Relaxed structures from a DFT study of interstitial C in BeO (P63mc)

They can include metastable forms and reference structures, such as a clean host or a free molecule. Learned potentials proposed many of the starting structures, and made any amorphous part.

A periodic cell (Be112CO112, charge -1, atomic moments summing to 0.6 μB), relaxed in r2SCAN:
225
Lattice="-1.3454 11.6517 -4.3705 -9.4179 6.991 4.3705 9.4179 -2.3303 8.741" pbc="T T T"
O -1.345 8.551 -2.719
O -2.687 10.879 -2.719
O 0.002 10.883 -2.719
O -4.006 13.227 -2.679
Be -1.347 10.105 -2.187
Be -2.68 12.428 -2.18
O 0.008 3.116 -0.53
O -1.337 5.456 -0.532
O -2.695 7.777 -0.537
O -0.015 7.774 -0.544
O -4.038 10.104 -0.54
O -1.344 10.102 -0.535
O 1.343 10.106 -0.538
O -5.382 12.429 -0.546
O -2.682 12.424 -0.536
O -6.724 14.767 -0.531
Be 0.003 1.556 -0.004
Be -1.33 3.909 0.004
Be -2.687 6.227 -0.002
Be 0.007 6.227 0
Be 1.341 8.544 -0.013
Be -4.039 8.556 -0.006
Be -1.352 8.551 -0.005
Be -5.383 10.88 -0.012
Be -2.693 10.874 -0.006
Be 0.003 10.878 0.003
Be -6.722 13.202 -0.011
Be -4.037 13.197 -0.02
Be -1.345 13.201 -0.001
Be -8.073 15.542 -0.007
O 0.009 1.555 1.649
O 1.345 3.882 1.65
O -2.69 6.222 1.649
O -1.379 8.55 1.646
O 1.245 8.537 1.636
O -4.045 8.555 1.648
O -5.381 10.88 1.648
O -2.691 10.873 1.646
O 2.653 10.976 1.636
O -6.725 13.2 1.631
O -4.032 13.187 1.616
O -1.345 13.205 1.645
O -8.084 15.549 1.63
O -5.379 15.54 1.629
O -4.029 3.891 1.657
O -1.337 3.894 1.655
O -5.366 6.224 1.651
O -0.009 6.215 1.655
O 2.67 6.224 1.677
O -6.728 8.555 1.651
O -8.071 10.879 1.657
O -0.004 10.881 1.654
O -9.414 13.212 1.655
Be -4.006 14.743 2.13
Be -6.743 14.757 2.145
Be 1.35 0.782 2.184
Be -2.681 3.117 2.196
Be 0.004 3.105 2.182
Be 2.696 3.116 2.184
Be -4.029 5.445 2.182
Be -1.346 5.443 2.184
Be 1.337 5.423 2.195
Be 4.061 5.462 2.185
Be -5.384 7.78 2.181
Be -2.709 7.777 2.183
Be -0.058 7.771 2.186
Be -6.723 10.108 2.185
Be -4.038 10.107 2.184
Be -1.347 10.102 2.184
Be 1.359 10.096 2.187
Be -8.065 12.435 2.19
Be -5.378 12.436 2.18
Be -2.688 12.426 2.179
Be 0 12.433 2.184
Be -9.42 14.766 2.183
Be -8.072 17.096 2.181
Be 2.473 7.728 2.325
Be 3.966 10.315 2.327
O 3.542 8.836 2.429
O -3.958 14.716 3.71
O 1.349 0.78 3.835
O 4.032 0.799 3.826
O -2.688 3.115 3.837
O -0.001 3.096 3.829
O 2.691 3.113 3.835
O 5.387 3.112 3.837
O -6.719 5.443 3.831
O -4.036 5.446 3.829
O -1.352 5.44 3.829
O 1.316 5.401 3.847
O 4.033 5.44 3.844
O 5.421 7.748 3.827
O -8.067 7.773 3.837
O -5.384 7.778 3.83
O -2.707 7.774 3.833
O -0.045 7.765 3.845
O -6.723 10.108 3.836
O -4.035 10.106 3.837
O -1.34 10.093 3.836
O 1.359 10.094 3.85
O -8.067 12.438 3.842
O -5.38 12.444 3.836
O -2.669 12.412 3.823
O 0.013 12.427 3.835
O -6.778 14.754 3.751
O 2.528 7.652 3.984
O 4.06 10.304 3.984
Be 3.984 8.578 4.102
Be -5.374 15.535 4.186
Be 4.04 -0.762 4.358
Be 2.69 1.564 4.367
Be 5.383 1.558 4.371
Be -4.034 3.891 4.365
Be -1.338 3.888 4.359
Be 1.336 3.871 4.374
Be 4.041 3.891 4.368
Be -8.065 6.218 4.373
Be -5.383 6.224 4.36
Be -2.69 6.221 4.363
Be -0.01 6.21 4.377
Be 2.659 6.163 4.427
Be 5.383 6.221 4.371
Be -1.364 8.543 4.378
Be 1.295 8.532 4.432
Be 6.725 8.545 4.37
Be -6.726 8.556 4.368
Be -4.042 8.553 4.37
Be -8.065 10.888 4.37
Be -5.379 10.893 4.374
Be -2.681 10.873 4.37
Be 0.009 10.871 4.369
Be 2.679 10.93 4.429
Be -4.017 13.214 4.365
Be -1.334 13.2 4.366
Be -6.714 13.251 4.381
Be -2.687 15.519 4.367
C -5.048 15.347 5.761
O 6.712 -0.755 6.05
O 2.675 1.587 6.018
O 5.384 1.576 6.028
O -1.325 3.893 5.991
O 1.343 3.886 6.024
O 4.041 3.889 6.024
O 6.733 3.891 6.026
O -5.393 6.229 5.997
O -2.685 6.221 6.003
O -0.002 6.213 6.031
O 5.381 6.214 6.023
O -4.039 8.545 6.02
O -1.349 8.532 6.031
O 4.027 8.55 6.008
O -6.728 8.553 6.017
O -2.662 10.83 6.022
O -5.382 10.876 6.023
O 0.006 10.867 6.025
O -3.935 13.071 6.013
O -1.305 13.186 6.022
O 1.356 13.213 6.026
O -2.521 15.521 6.015
O 2.685 6.184 6.066
O 1.317 8.552 6.065
O 2.67 10.895 6.061
Be -4.041 5.459 6.517
Be 2.702 7.775 6.534
Be 5.358 7.786 6.526
Be 4.039 10.085 6.525
Be -3.809 14.63 6.529
Be 4.011 0.835 6.556
Be 6.74 0.801 6.568
Be 0.004 3.105 6.556
Be 2.687 3.127 6.557
Be 5.386 3.121 6.558
Be 8.079 3.118 6.56
Be -1.351 5.434 6.558
Be 1.337 5.433 6.576
Be 4.039 5.44 6.566
Be 6.725 5.449 6.553
Be -5.384 7.776 6.552
Be -2.695 7.764 6.564
Be -0.009 7.76 6.578
Be -4.032 10.1 6.554
Be -1.332 10.077 6.561
Be 1.342 10.099 6.578
Be -2.636 12.368 6.561
Be 0.019 12.418 6.556
Be 2.696 12.438 6.568
Be -1.263 14.747 6.562
O -4.055 5.492 8.123
O 8.075 -1.546 8.215
O 4.024 0.825 8.214
O 6.753 0.828 8.219
O 0.026 3.099 8.197
O 2.697 3.124 8.207
O 5.388 3.124 8.209
O -1.357 5.433 8.212
O 1.336 5.44 8.223
O 4.038 5.442 8.216
O -2.693 7.767 8.216
O -0.006 7.763 8.223
O 2.688 7.771 8.21
O -1.338 10.091 8.214
O 1.342 10.098 8.22
O -2.671 12.414 8.216
O 0.009 12.424 8.206
O -1.32 14.755 8.217
Be 2.69 1.575 8.745
Be 5.388 1.572 8.745
Be 1.352 3.887 8.745
Be 4.042 3.894 8.743
Be 2.687 6.223 8.739
Be 1.345 8.543 8.745
Be -2.683 10.873 8.746
Be 0.003 10.874 8.748
Be -1.338 13.204 8.743
Be 6.762 -0.717 8.796
Be -2.722 6.188 8.755
Be -0.015 6.209 8.756
Be -1.349 8.539 8.75
O 1.399 3.889 10.393
O 0 6.221 10.402
O -1.339 8.557 10.399
Be 2.717 3.114 10.926
Be -1.351 5.41 10.929
Be 1.349 5.442 10.925
Be 0.003 7.77 10.931

A periodic cell (Be52CO52, charge -1, atomic moments summing to 0.7 μB), relaxed in r2SCAN with forces of up to 0.19 eV/Å left:
105
Lattice="6.7271 6.991 0 -2.6908 9.3213 0 4.0363 2.3303 8.741" pbc="T T T"
Be 1.343 8.568 0.043
Be 0.026 10.849 0.047
Be 5.384 10.828 0.023
Be 2.659 10.85 0.03
Be 0.002 1.534 0.068
Be 1.348 3.874 0.057
Be 2.701 6.202 0.059
Be 5.387 6.209 0.059
Be -1.346 8.531 0.062
Be 4.033 8.526 0.069
Be 1.338 13.196 0.065
O 0.101 6.223 1.542
O 3.92 13.236 1.513
O 1.337 3.872 1.705
O 4.015 3.876 1.71
O 2.706 6.198 1.706
O 5.38 6.208 1.709
O -1.343 8.507 1.714
O 1.349 8.531 1.725
O 4.04 8.526 1.709
O 6.724 8.522 1.709
O 5.384 10.847 1.657
O -0.01 10.865 1.727
O 2.702 10.874 1.712
Be 5.368 12.454 1.822
Be 2.681 3.093 2.242
Be 1.343 5.431 2.218
Be 4.039 5.426 2.242
Be 5.381 7.75 2.247
Be 2.687 7.755 2.24
Be -1.34 10.068 2.24
Be 1.352 10.09 2.23
Be 4.035 10.089 2.24
Be 6.724 10.082 2.244
Be 2.691 12.43 2.208
Be 0.005 7.718 2.25
Be 4.041 14.71 2.251
O 5.318 12.967 3.201
O 2.682 3.101 3.893
O 1.354 5.433 3.882
O 4.033 5.427 3.896
O 2.688 7.737 3.9
O 8.093 7.733 3.89
O 0.051 7.798 3.927
O 5.376 7.754 3.898
O 4.009 10.008 3.88
O 6.767 9.991 3.878
O 1.362 10.11 3.894
O 2.686 12.446 3.879
O 3.987 14.81 3.926
C 5.411 12.267 4.339
Be 1.317 3.871 4.423
Be 4.024 3.87 4.42
Be 2.694 6.189 4.423
Be 5.363 6.223 4.44
Be 4.02 8.502 4.425
Be 6.756 8.486 4.425
Be 1.367 8.568 4.429
Be 0.006 10.868 4.415
Be 2.726 10.886 4.409
Be 5.387 15.509 4.43
Be 5.396 10.656 4.47
Be 3.954 13.28 4.521
Be 6.836 13.271 4.549
O 4.019 3.872 6.078
O 2.707 6.197 6.079
O 5.368 6.221 6.085
O 4.03 8.523 6.079
O 6.747 8.513 6.077
O 9.417 8.541 6.067
O 1.367 8.566 6.086
O 5.39 10.754 6.146
O 2.706 10.89 6.061
O 8.063 10.863 6.081
Be 5.386 12.455 6.099
O 5.383 15.522 6.084
O 3.929 13.267 6.168
O 6.85 13.26 6.169
Be 2.681 3.101 6.607
Be 4.044 5.424 6.608
Be 2.694 7.752 6.602
Be 5.391 7.759 6.596
Be 8.083 7.75 6.612
Be 1.362 10.12 6.584
Be 4.035 10.094 6.624
Be 6.729 10.072 6.644
Be 8.094 12.409 6.649
Be 6.735 14.771 6.632
Be 2.674 12.425 6.652
Be 4.022 14.773 6.654
O 5.41 7.749 8.224
O 4.023 10.101 8.247
O 6.697 14.757 8.24
O 8.071 17.112 8.216
O 4.045 5.417 8.254
O 6.722 5.444 8.289
O 2.688 7.751 8.253
O 8.085 7.759 8.264
O 6.739 10.074 8.284
O 9.416 10.089 8.262
O 2.677 12.411 8.289
O 5.378 12.418 8.347
O 8.083 12.399 8.277
Be 4.09 8.559 8.71
Be 8.014 15.559 8.694

A periodic cell (Be52CO52, charge +3, atomic moments summing to 0.7 μB), relaxed in r2SCAN with forces of up to 0.13 eV/Å left:
105
Lattice="6.7271 6.991 0 -2.6908 9.3213 0 4.0363 2.3303 8.741" pbc="T T T"
Be 0.006 1.551 0.003
Be 1.355 3.884 0.002
Be 0.005 6.187 0.025
Be 2.701 6.199 0.015
Be 5.397 6.212 0.012
Be -1.336 8.536 0.013
Be 4.051 8.516 0.013
Be 5.432 10.867 0.009
Be 4.07 13.22 0.015
Be 1.346 8.414 0.093
C 1.206 10.952 0.916
O 2.438 10.898 1.597
O 1.375 3.862 1.661
O 4.036 3.917 1.677
O -0.013 6.175 1.694
O 2.699 6.2 1.667
O 5.403 6.204 1.668
O -1.324 8.528 1.671
O 1.359 8.467 1.726
O 4.051 8.524 1.669
O 6.766 8.528 1.656
O 5.385 10.85 1.684
O 4.035 13.169 1.692
O 0.168 10.833 1.768
Be 1.359 5.426 2.201
Be 4.047 5.466 2.203
Be -0.015 7.703 2.227
Be 2.729 7.701 2.235
Be 5.416 7.731 2.2
Be -1.413 10.023 2.216
Be 6.783 10.074 2.201
Be 5.383 12.402 2.212
Be 2.672 12.533 2.247
Be 4.041 14.75 2.195
Be 2.699 3.226 2.278
Be 4.249 9.944 2.272
Be 1.363 9.814 2.489
O 4.05 5.431 3.845
O 5.398 7.768 3.843
O 8.101 7.762 3.828
O 4.036 10.077 3.828
O 6.742 10.082 3.842
O 2.701 3.101 3.869
O 1.366 5.421 3.852
O 2.71 7.745 3.87
O 0.021 7.755 3.864
O 2.695 12.414 3.864
O 4.048 14.752 3.859
O 1.372 10.049 3.965
O 5.377 12.421 3.981
Be 3.992 13.236 4.335
Be 1.35 3.872 4.4
Be 4.024 3.897 4.399
Be 2.717 6.194 4.397
Be 5.376 6.225 4.372
Be 4.046 8.503 4.414
Be 6.742 8.531 4.393
Be 5.401 10.789 4.363
Be -0.001 10.876 4.43
Be 2.713 10.855 4.419
Be 6.807 13.222 4.353
Be 5.408 15.538 4.375
Be 1.377 8.481 4.468
O 4.024 3.882 6.025
O 2.707 6.202 6.04
O 5.379 6.233 6.01
O 4.044 8.545 6.048
O 6.739 8.546 6.039
O 2.707 10.846 6.035
O 5.385 10.851 6.023
O 8.071 10.863 6.038
Be 5.418 12.4 5.964
O 6.75 13.203 6.046
O 5.409 15.558 6.007
O 1.365 8.521 6.069
O 9.433 8.546 6.051
O 4.043 13.199 6.156
Be 2.568 12.344 6.515
Be 8.122 12.397 6.534
Be 6.739 14.79 6.543
Be 4.047 14.908 6.489
Be 2.682 3.1 6.583
Be 4.048 5.441 6.566
Be 2.712 7.75 6.589
Be 5.385 7.783 6.577
Be 8.088 7.792 6.576
Be 1.348 10.074 6.586
Be 4.044 10.076 6.592
Be 6.74 10.088 6.581
Be 3.947 13.246 7.88
O 6.728 5.478 8.129
O 4.06 5.43 8.222
O 2.701 7.751 8.242
O 5.387 7.766 8.231
O 8.085 7.776 8.219
O 4.053 10.097 8.245
O 6.72 10.114 8.237
O 9.423 10.097 8.227
O 2.671 12.409 8.156
O 8.115 12.409 8.206
O 6.749 14.776 8.197
O 8.093 17.083 8.233
O 5.32 12.512 8.512
Be 6.905 13.267 8.498
Be 5.382 15.563 8.738

A periodic cell (Be52CO52, charge +3, atomic moments summing to 0.8 μB), relaxed in r2SCAN with forces of up to 0.13 eV/Å left:
105
Lattice="6.7271 6.991 0 -2.6908 9.3213 0 4.0363 2.3303 8.741" pbc="T T T"
Be -0.005 1.539 0.022
Be 1.333 3.874 0.013
Be 0.055 6.197 0.016
Be 2.716 6.173 0.011
Be 5.42 6.193 0.019
Be 1.405 8.431 0.049
Be -1.31 8.516 0.016
Be 4.031 8.454 0.062
Be 5.444 10.915 0.063
Be 4.159 13.212 0.057
Be 1.594 11.507 1.232
O 0.18 10.863 1.593
O 1.43 13.045 1.598
O 1.376 3.845 1.663
O 0.046 6.181 1.665
O 2.752 6.154 1.659
O 5.419 6.179 1.664
O -1.298 8.526 1.664
O 1.402 8.495 1.675
O 4.065 8.526 1.672
O 6.782 8.513 1.665
O 5.394 10.842 1.671
O 4.092 13.176 1.679
O 2.699 10.864 2.014
Be 1.388 5.41 2.2
Be 4.095 5.449 2.219
Be 0.029 7.719 2.204
Be 2.752 7.704 2.229
Be 5.422 7.74 2.217
Be -1.354 10.035 2.217
Be 6.748 10.059 2.213
Be 5.449 12.392 2.219
Be 4.083 14.753 2.213
Be 2.634 3.123 2.277
Be 4.096 10.046 2.279
Be 1.41 9.885 2.413
Be 2.907 12.459 2.421
O 1.39 5.396 3.837
O 4.075 5.39 3.835
O 0.038 7.739 3.841
O 8.121 7.75 3.831
O 6.765 10.067 3.847
O 2.731 3.072 3.852
O 2.733 7.728 3.86
O 5.42 7.733 3.852
O 4.089 10.05 3.903
O 5.41 12.392 3.85
O 4.08 14.738 3.851
O 1.359 10.03 3.953
O 2.746 12.436 3.956
Be 6.767 13.169 4.311
Be 1.368 3.849 4.384
Be 4.066 3.867 4.429
Be 2.733 6.179 4.371
Be 5.417 6.188 4.385
Be 1.39 8.476 4.427
Be 4.082 8.503 4.414
Be 6.756 8.517 4.384
Be 0.026 10.843 4.429
Be 2.739 10.83 4.44
Be 5.423 10.826 4.389
Be 4.094 13.209 4.423
Be 5.417 15.519 4.36
O 6.759 13.177 5.949
O 2.714 6.184 6.036
O 5.402 6.183 6.036
O 6.758 8.518 6.033
O 5.419 10.847 6.038
O 8.096 10.854 6.038
O 5.411 15.518 6.022
O 4.053 3.862 6.057
O 1.377 8.5 6.059
O 4.066 8.511 6.059
O 9.444 8.529 6.058
O 2.722 10.84 6.069
O 4.076 13.185 6.055
Be 5.421 12.394 6.393
Be 8.096 12.406 6.41
Be 6.753 14.727 6.388
Be 8.101 7.762 6.542
Be 2.702 12.393 6.548
Be 4.052 14.747 6.52
Be 2.713 3.09 6.581
Be 4.055 5.412 6.572
Be 2.732 7.737 6.572
Be 5.411 7.739 6.565
Be 1.371 10.068 6.575
Be 4.071 10.066 6.572
Be 6.757 10.062 6.559
O 5.547 12.49 8.126
O 6.734 14.563 8.127
O 4.016 5.423 8.235
O 6.743 5.415 8.204
O 5.416 7.736 8.227
O 8.114 7.734 8.211
O 2.724 7.751 8.24
O 4.093 10.102 8.238
O 6.758 10.062 8.232
O 9.416 10.098 8.239
O 2.709 12.402 8.216
O 7.894 12.525 8.201
O 8.096 17.038 8.238
C 6.721 13.19 8.449
Be 3.948 13.208 8.655
Be 5.327 15.585 8.651

A periodic cell (Be52CO52, charge +4), relaxed in HSE06 with forces of up to 0.18 eV/Å left:
105
Lattice="6.7271 6.991 0 -2.6908 9.3213 0 4.0363 2.3303 8.741" pbc="T T T"
Be 1.355 3.881 0.019
Be 0.007 6.186 0.019
Be 2.685 6.204 0.016
Be 1.33 8.542 0.02
Be 2.7 10.884 0.008
Be 5.385 10.88 0.002
Be 1.349 13.197 0.012
Be -1.207 10.005 1.323
Be 5.281 7.691 1.368
O 5.383 6.151 1.594
O -1.339 8.464 1.568
O 4.026 8.557 1.616
O 0.038 10.885 1.594
O 4.029 13.173 1.64
O 1.343 3.867 1.678
O 4.027 3.873 1.668
O 0.007 6.196 1.663
O 2.708 6.214 1.66
O 1.335 8.541 1.657
O 2.698 10.865 1.665
O 5.394 10.861 1.666
O 6.77 8.318 1.948
Be 4.039 14.691 2.139
Be 2.696 3.102 2.182
Be 4.029 5.421 2.181
Be 1.369 5.466 2.192
Be 0.012 7.745 2.176
Be 2.683 7.763 2.172
Be 1.356 10.085 2.174
Be 4.036 10.099 2.18
Be 2.682 12.413 2.178
Be 5.373 12.45 2.181
Be 6.728 10.364 2.285
C 6.82 7.904 3.169
O 1.363 5.453 3.845
O 7.911 7.74 3.777
O -0.021 7.771 3.828
O 2.689 7.782 3.827
O 5.716 7.782 3.832
O 1.324 10.104 3.84
O 4.034 10.105 3.845
O 5.371 12.446 3.836
O 4.037 14.721 3.823
O 2.687 3.116 3.873
O 4.061 5.448 3.864
O 6.717 10.185 3.894
O 2.671 12.43 3.869
Be 4.041 3.896 4.337
Be 1.377 3.954 4.42
Be 5.413 6.062 4.432
Be 2.694 6.234 4.375
Be 1.302 8.535 4.366
Be 3.781 8.683 4.448
Be 2.675 10.891 4.367
Be 0.138 10.961 4.413
Be 5.323 10.967 4.404
Be 4.033 13.177 4.37
Be 6.738 13.202 4.372
Be 5.375 15.354 4.432
Be 6.494 8.942 4.763
O 2.696 6.224 6.014
O 5.391 6.221 6.018
O 1.345 8.532 6.002
O 4.051 8.537 5.992
O 9.392 8.536 6.009
O 2.694 10.858 6.026
O 5.383 10.876 6.029
O 4.036 13.2 6.035
O 6.731 13.209 6.012
O 5.374 15.529 6.01
O 8.073 10.881 6.066
O 4.036 3.855 6.229
O 6.712 8.589 6.17
Be 4.028 5.527 6.549
Be 1.346 10.054 6.531
Be 9.345 10.055 6.532
Be 2.764 12.374 6.497
Be 8.064 7.733 6.584
Be 2.674 7.76 6.572
Be 5.359 7.751 6.629
Be 4.056 10.088 6.569
Be 5.409 12.439 6.559
Be 8.074 12.466 6.561
Be 6.733 14.746 6.567
Be 4.043 14.76 6.575
Be 6.715 10.17 6.671
Be 4.047 3.901 8.064
O 6.729 5.45 8.198
O 4.045 5.45 8.204
O 5.377 7.748 8.236
O 8.066 7.746 8.201
O 2.699 7.756 8.208
O 4.054 10.064 8.187
O 6.716 10.113 8.25
O 5.407 12.42 8.194
O 8.081 12.452 8.201
O 6.715 14.747 8.207
O 8.068 17.037 8.158
O 9.422 10.084 8.366
O 2.705 12.409 8.355
Be 9.422 8.388 8.691
Be 2.691 10.705 8.67
Be 7.968 10.963 8.72
Be 4.167 13.274 8.687
Be 8.066 15.478 8.729

A periodic cell (Be52CO52, charge +3, net moment 1 μB), relaxed in HSE06 with forces of up to 0.20 eV/Å left:
105
Lattice="6.7271 6.991 0 -2.6908 9.3213 0 4.0363 2.3303 8.741" pbc="T T T"
Be 1.351 3.883 0.026
Be 0.003 6.194 0.019
Be 2.681 6.208 0.017
Be 1.328 8.545 0.016
Be 2.698 10.89 0.01
Be 5.384 10.884 0.011
Be 1.35 13.198 0.019
Be 4.035 13.165 0.001
Be 5.304 7.725 1.37
Be -1.261 10.049 1.35
O 5.373 6.168 1.583
O -1.336 8.492 1.567
O 4.018 8.564 1.603
O 0.027 10.888 1.602
O 1.335 3.861 1.679
O 4.029 3.877 1.672
O 0.004 6.205 1.664
O 2.698 6.211 1.662
O 1.339 8.545 1.657
O 2.697 10.875 1.662
O 5.399 10.857 1.667
O 4.034 13.192 1.652
O 6.737 8.424 1.959
Be 2.69 3.109 2.187
Be 1.351 5.449 2.193
Be 4.028 5.43 2.184
Be 0.008 7.757 2.177
Be 2.688 7.764 2.172
Be 1.353 10.089 2.175
Be 4.041 10.107 2.186
Be 2.69 12.423 2.189
Be 5.381 12.437 2.192
Be 4.04 14.737 2.173
Be 6.727 10.213 2.276
C 6.745 7.688 3.108
O 1.359 5.462 3.844
O -0.016 7.783 3.828
O 2.713 7.783 3.822
O 1.312 10.103 3.833
O 4.038 10.103 3.84
O 5.379 12.434 3.845
O 2.688 3.121 3.869
O 4.058 5.444 3.863
O 5.627 7.771 3.888
O 7.856 7.782 3.898
O 6.733 10.163 3.911
O 2.675 12.424 3.873
O 4.039 14.709 3.852
Be 4.043 3.892 4.338
Be 1.361 3.952 4.407
Be 5.408 6.12 4.425
Be 2.696 6.236 4.371
Be 1.328 8.539 4.364
Be 3.933 8.623 4.392
Be 0.066 10.933 4.377
Be 2.678 10.873 4.361
Be 5.359 10.925 4.402
Be 4.041 13.175 4.378
Be 6.73 13.211 4.373
Be 5.375 15.422 4.428
Be 6.717 8.794 4.677
O 2.696 6.229 6.014
O 5.391 6.222 6.032
O 1.346 8.535 6.004
O 4.053 8.535 5.995
O 9.39 8.536 6.007
O 2.693 10.86 6.024
O 5.377 10.883 6.035
O 4.036 13.197 6.044
O 6.729 13.21 6.017
O 5.378 15.529 6.03
O 8.072 10.886 6.062
O 4.034 3.86 6.218
O 6.721 8.589 6.169
Be 4.032 5.531 6.544
Be 1.345 10.062 6.523
Be 9.345 10.057 6.516
Be 2.759 12.376 6.495
Be 8.063 7.737 6.593
Be 2.686 7.773 6.561
Be 5.367 7.767 6.615
Be 4.056 10.082 6.554
Be 6.704 10.154 6.639
Be 5.404 12.433 6.559
Be 8.074 12.466 6.556
Be 6.734 14.75 6.566
Be 4.041 14.76 6.573
Be 4.041 3.906 8.059
O 4.04 5.456 8.201
O 6.73 5.451 8.205
O 8.063 7.746 8.209
O 2.696 7.761 8.21
O 5.375 7.753 8.239
O 4.051 10.07 8.184
O 6.71 10.113 8.239
O 5.403 12.427 8.2
O 8.077 12.456 8.2
O 6.722 14.755 8.213
O 8.068 17.049 8.156
O 9.417 10.089 8.344
O 2.698 12.418 8.345
Be 9.419 8.404 8.692
Be 2.693 10.726 8.674
Be 7.967 10.958 8.708
Be 4.153 13.27 8.693

A periodic cell (Be52CO52, charge +2), relaxed in HSE06 with forces of up to 0.48 eV/Å left:
105
Lattice="6.7271 6.991 0 -2.6908 9.3213 0 4.0363 2.3303 8.741" pbc="T T T"
Be 0.007 1.536 0.031
Be 1.328 3.867 0.032
Be 0.034 6.191 0.042
Be 2.685 6.219 0.034
Be 5.385 6.214 0.024
Be -1.324 8.545 0.035
Be 1.356 8.521 0.045
Be 4.037 8.52 0.038
Be -0.01 10.861 0.032
Be 5.393 10.852 0.04
Be 2.692 12.604 1.416
O 3.966 3.947 1.569
O 4.114 13.259 1.579
O 1.344 3.871 1.683
O 0.012 6.192 1.692
O 2.682 6.225 1.683
O 5.385 6.202 1.672
O 4.03 8.545 1.691
O 6.731 8.532 1.683
O -1.32 8.552 1.687
O 1.357 8.552 1.698
O 0.021 10.868 1.691
O 5.372 10.856 1.699
Be 2.689 3.11 2.197
Be 1.353 5.424 2.221
Be 4.023 5.464 2.204
Be -0.005 7.733 2.223
Be 5.401 7.738 2.216
Be 2.689 7.754 2.238
Be -1.353 10.095 2.222
Be 6.752 10.078 2.221
O 2.693 11.172 2.197
Be 5.395 12.418 2.2
Be 4.059 14.783 2.2
Be 1.199 9.997 2.327
Be 4.187 9.988 2.324
C 2.696 11.643 3.46
O 2.696 12.874 3.61
O 2.731 3.087 3.856
O 1.333 5.404 3.889
O 4.003 5.477 3.864
O -0.025 7.685 3.893
O 2.683 7.735 3.891
O 5.416 7.71 3.861
O 8.083 7.765 3.871
O 1.25 9.914 3.934
O 4.142 9.908 3.927
O 6.747 10.072 3.868
O 5.355 12.386 3.874
O 4.085 14.795 3.864
Be 1.346 3.846 4.398
Be 3.919 3.999 4.438
Be 2.672 6.205 4.405
Be 5.397 6.199 4.4
Be 1.306 8.413 4.441
Be 4.089 8.406 4.442
Be 6.735 8.519 4.404
Be -0.009 10.843 4.436
Be 5.407 10.807 4.436
Be 6.721 13.145 4.399
Be 4.155 13.314 4.426
Be 5.401 15.551 4.402
Be 2.704 10.437 4.559
O 4.046 3.859 6.033
O 5.385 6.186 6.046
O 8.084 10.841 6.047
O 4.028 13.178 6.021
O 2.7 6.177 6.053
O 1.345 8.494 6.098
O 4.048 8.488 6.077
O 6.727 8.525 6.05
O 9.424 8.529 6.063
O 2.704 10.795 6.094
O 5.386 10.839 6.066
O 5.387 15.519 6.07
O 6.719 13.185 6.16
Be 6.719 14.782 6.535
Be 2.698 3.08 6.598
Be 4.052 5.417 6.599
Be 2.717 7.717 6.598
Be 5.399 7.734 6.601
Be 8.068 7.774 6.579
Be 4.062 10.037 6.63
Be 1.333 10.076 6.608
Be 6.737 10.067 6.595
Be 2.686 12.387 6.574
Be 5.324 12.363 6.559
Be 8.131 12.366 6.555
Be 4.017 14.74 6.577
O 4.032 5.417 8.242
O 6.702 5.409 8.21
O 2.729 7.734 8.231
O 5.398 7.745 8.246
O 8.068 7.785 8.211
O 6.731 10.095 8.244
O 9.422 10.092 8.241
O 2.701 12.412 8.225
O 5.368 12.406 8.227
O 8.083 12.407 8.231
Be 6.727 13.16 8.208
O 8.084 17.096 8.225
O 4.055 10.073 8.262
O 6.728 14.739 8.387
Be 5.253 15.596 8.696
Be 8.21 15.586 8.707
